First-principles data

DFT (LDA) run on Ni2RuGa3 (P-3m1) (remark: doubtful: it includes the strain energy of another functional's geometry) finished: ΔEf = -0.3 eV/atom
DFT (r2SCAN) run on Zr2Ga (I4/mcm, tetragonal) finished: V/N = 20 Å3/atom; vs expt.: volume 20.39 Å³/atom (diffraction)
DFT-PBE run on body-centered tetragonal indium, (110) plane strained biaxially by +1.5% finished: V/N = 28 Å3/atom; vs expt.: unstrained In (I4/mmm): volume 26.02 Å³/atom (diffraction)
DFT-PBEsol run on WMoC (P3m1, trigonal) finished: cell length a = 3.031 Å, unit-cell parameter c = 4.636 Å, density = 13.14 g/cm³, ⟨dNN⟩ = 2.106 Å